Q: What does LDA give for D023 ZrAl3 (I4/mmm)?
A: The atomic volume is 17 Å³/atom.
In the lab, ZrAl3 (I4/mmm) shows a volume of 17.28 Å³/atom (diffraction).

Task: estimate the AM05 result for Pb3BiV3O12 (Cc).
Answer: atomic volume 17 Å³/atom

Q: What does PBE0 give for antifluorite Na2Se?
A: The atomic volume is 26 Å³/atom.
Experimentally, it has a volume of 26.31 Å³/atom (diffraction).

Task: estimate the rev-vdW-DF2 result for face-centered cubic Pd.
Answer: atomic volume 15 Å³/atom
In experiments on it, the volume is 14.75 Å³/atom (diffraction).